crystal, symmetry, system, functional, remark, result, measured
chalcopyrite CuGaSe2, I-42d, +1.6% biaxial strain in the (110) plane, PBE0, -, theoretical energy gap 1.88 eV, "unstrained CuGaSe2 (chalcopyrite, I-42d): band gap = 1.72 eV"
Ti2S3Te, P3m1, -, rVV10, -, ΔEf -1.25 eV atom⁻¹, -
Cu2Bi2ZrO4Se2, "I4/mmm, No. 139", -, LDA+U, -, theoretical energy gap 0.47 eV, -
CdHg2Zn2S5, "R3m, No. 160", -, r²SCAN-L, -, average electron effective mass 0.10 m_0, -
K2HgSiSSe3, "Cm, No. 8", -, r2SCAN, -, average electron effective mass 0.21 m_0, -
K2AlF6, "P-3m1, No. 164", -, WC, -, atomic volume 13.9 Å^3/atom, -
NpCuSbO, P4/nmm, -, PBEsol, -, atomic volume 17.1 Å^3/atom, -
RuFeIr4, "Pmmm, No. 47", -, PBEsol, -, a 2.682 angstrom; unit-cell edge length b 3.768 angstrom; c 8.005 angstrom; mass density 19.01 g/cc; avg. NN distance rNN 2.633 angstrom, -
B2 MnPd, Pm-3m, +2.4% biaxial strain in the (001) plane, LDA, not the ground state; doubtful, strain energy -2.185 meV atom⁻¹, -
BaSrLi2S2F2, P4mm, -, LDA, -, hole eff. mass (directional harmonic avg.) 0.935 m_0, -
W2Mo2CrC5, Amm2, -4.5% biaxial strain in the (001) plane, r2SCAN, doubtful, strain energy 118.2 meV atom⁻¹, -
TlSnSbBr6, "P312, No. 149", -, LDA, doubtful: it includes the strain energy of another functional's geometry, ΔEf -0.91 eV atom⁻¹, -
ZrB12, "Fm-3m, No. 225", "(111) in-plane biaxial strain of +2.4%, no out-of-plane cell relaxation", PBEsol, -, lowest zone-centre optic mode frequency (negative when imaginary) 170.6 cm^-1, -
TiTe2, "P6_3mc, No. 186", -, rSCAN, -, density of states N(E) averaged over approximately EF ± 0.2 eV 0.442 states/eV per atom, -
C6H7NO3, "P2_1/m, No. 11", at 6 GPa, PET-OMAD-S+D3(BJ) (machine-learned potential), -, atomic volume 7.1 Å^3/atom, "C6H7NO3 (P21/m) at ambient pressure: volume = 9.54 Å³/atom (200 K, diffraction)"
Zr3Si5C8, P3m1, -, AK13, -, average electron effective mass 0.35 m_0, -
In3Al2P3As2, "R3m, No. 160", biaxially strained by -2.4% in the (0001) plane, r2SCAN, doubtful, average electron effective mass 0.11 m_0, -
Au3PS4, P-43m, -, vdW-DF-cx, -, density of states N(E) averaged over approximately EF ± 0.2 eV 0.145 states/eV per atom, -
Ag4CuIn5, "P3m1, No. 156", -, optB88-vdW, -, density of states N(E) averaged over approximately EF ± 0.2 eV 0.344 states/eV per atom, -
Mg5NiIn, P4/mmm, "+1.5% biaxial strain in the (001) plane, other dimensions held", LDA, -, theoretical energy gap 0.00 eV, -
Si2S3Se, "P1, No. 1", "chemically ordered, P1", HSE06+D3, -, E − E(Cm ordering) -0.177 meV atom⁻¹, -
TaTiSi4, P2/c, +0.75% biaxial strain in the (100) plane, PBEsol, -, density of states N(E) averaged over approximately EF ± 0.4 eV 0.294 states/eV per atom; strain energy 1.855 meV atom⁻¹; half-trace of the in-plane stress tensor (compression negative) 2.767 GPa, -
Ni10Au2In3Bi, Pmmm, -, PBEsol, -, ΔEf -0.03 eV atom⁻¹, -
Co2Al2Si, "P-3m1, No. 164", -, LDA, -, density of states N(E) averaged over approximately EF ± 0.2 eV 0.608 states/eV per atom, -